Calculations on alpha-ZnP2 (#96) with hybrid DFT (HSE06) yield an average volume per atom of 20.0 Å³/atom. Experimentally, it has a volume of 19.99 Å³/atom (diffraction).
Calculations on CuGaSnS4 (#82) with derived from AFQMC on cohesion (with the RPA's size correction) yield a correlation contribution to E_coh of 1.73 eV atom⁻¹.